Simulation summary

Crystal & Space group & Case & measured & Method & Remark & Result \\
\hline
monoclinic rubidium copper trichloride & C2/c & neutral Cl interstitial, 40-atom simulation cell & - & PBEsol & - & maximum local spin moment 0.504 Bohr magnetons \\
CrAlSe3 & Cmc21 & - & - & rVV10 & - & maximum local spin moment 2.942 Bohr magnetons \\
tetragonal In4IrSc5 & P4/mmm & (110)-oriented surface, thickness t = 6.7 Å & - & HSE06 & doubtful: a missing or small moment may come from starting with too little spin, or none & maximum local spin moment 0.145 Bohr magnetons \\
Rb3NaRu2O8 & P-3m1 & neutral Ru vacancy, 42-atom cell & - & r2SCAN & doubtful & maximum local spin moment 1.561 Bohr magnetons \\
zircon-type gadolinium orthovanadate & - & - & - & PBEsol & - & maximum local spin moment 6.876 Bohr magnetons \\
Fe8N & I4/mmm & - & ordered moment = 2.8 μB (α'', powder, for Fe, 298 K, average over Fe sites, approximate, neutron diffraction) & HISS & - & maximum local spin moment 3.142 Bohr magnetons \\
K2MnI5Cl & I4mm & - & - & HSE06 & - & maximum local spin moment 3.833 Bohr magnetons \\
rhombohedral manganese fluorotitanate & R-3 & - & - & r2SCAN+rVV10 & - & maximum local spin moment 4.390 Bohr magnetons \\
tetragonal ZnPd6Co & P4/mmm & - & - & HSE06 & - & maximum local spin moment 2.571 Bohr magnetons \\
tetragonal copper iron diselenide & P-42m & - & - & r2SCAN & - & maximum local spin moment 3.439 Bohr magnetons \\
hexagonal VNbTa2N4 & P-6m2 & (11-20)-oriented surface, thickness t = 5.8 Å & - & PBEsol & - & maximum local spin moment 0.607 Bohr magnetons \\
orthorhombic iron orthovanadate & Imma & - & FeVO4 (P-1): ordered moment = 4.51 μB (for Fe, the largest of three sites, along the ellipse's major axis, at 2 K, by neutron diffraction) & r2SCAN+rVV10 & - & maximum local spin moment 3.968 Bohr magnetons \\
MnCaCl6 & - & nanosheet & - & WC & - & maximum local spin moment 2.782 Bohr magnetons \\
monoclinic Bi2FeF8 & C2/m & - & - & PBEsol & - & maximum local spin moment 3.427 Bohr magnetons \\
rhombohedral ZrTi2CrN4 & R3m & (11-20)-oriented surface, thickness t = 6.1 Å & - & HSE06 & - & maximum local spin moment 3.200 Bohr magnetons \\
rhombohedral perovskite potassium metaniobate & - & Sc substituting for Nb, 1 in every 7 substituted & - & AM05 & - & maximum local spin moment 0.118 Bohr magnetons \\
SrRuOsO6 & P312 & (11-20) surface, 10.5 Å film & - & r2SCAN & - & maximum local spin moment 0.900 Bohr magnetons \\
orthorhombic Co3Ir3WTa & Amm2 & - & - & vdW-DF-cx & - & maximum local spin moment 0.003 Bohr magnetons \\
rhombohedral Fe2BaB2O7 & R32 & N substituting for O (2-fold site), 1 in every 28 substituted & - & r2SCAN & not the ground state & maximum local spin moment 3.848 Bohr magnetons \\
tetragonal BiSrCs & P4/nmm & K substituting for Sr, 1 in every 8 substituted & - & PBEsol & - & maximum local spin moment 0.084 Bohr magnetons \\
Ca2Mn2VO8 & C2 & - & - & HSE06 & - & maximum local spin moment 2.771 Bohr magnetons; energy relative to the composition-weighted average of Ca2V3O8 and Ca2Mn3O8 in their C2/m forms -14.73 meV per atom \\
tetragonal FeCuCa2O3Se & P4/nmm & - & FeCuCa2O3Se (P-42m): ordered moment = 4.02 μB (for Fe, 8 K, neutron powder diffraction) & HSE06 & - & maximum local spin moment 4.035 Bohr magnetons \\
monoclinic V2ZrHf2Se10 & C2/m & P substituting for Se (next to 2 Hf and 1 V), doped with 5% phosphorus & - & MGGAC & - & maximum local spin moment 1.581 Bohr magnetons \\
La2Ni2O5 & C2/c & - & - & r2SCAN & - & maximum local spin moment 1.591 Bohr magnetons \\
Na3NiF6 & P21/c & - & - & LDA & - & maximum local spin moment 0.746 Bohr magnetons \\
cubic Co21Mn2B6 & Fm-3m & Cu substituting for Co (3-fold site), 1 in every 21 substituted & - & HSE06 & - & maximum local spin moment 3.987 Bohr magnetons \\
orthorhombic UPO4Cl & Cmcm & - & - & HSE12s & - & maximum local spin moment 1.974 Bohr magnetons \\
cubic MnK2H6 & Fm-3m & - & - & LDA (VWN) & - & maximum local spin moment 2.883 Bohr magnetons \\
rhombohedral NiPdF6 & R-3 & (10-10)-oriented surface, thickness t = 4.3 Å & - & PBEsol & - & maximum local spin moment 1.891 Bohr magnetons \\
monoclinic RuCs4O4 & C2/m & (010)-oriented surface, thickness t = 13.2 Å & - & r2SCAN+rVV10 & - & maximum local spin moment 1.105 Bohr magnetons \\
tetragonal potassium manganese trichloride & P4/mbm & - & KMnCl3 (α, Pnma): ordered moment = 4.6 μB (for Mn) & WC & not the ground state & maximum local spin moment 4.356 Bohr magnetons \\
tetragonal gadolinium orthoniobate & I41/a & (001)-oriented surface, thickness t = 5.5 Å & - & PBEsol+SOC & - & maximum local spin moment 6.738 Bohr magnetons; magnitude of the largest atomic orbital magnetic moment 0.020 Bohr magnetons \\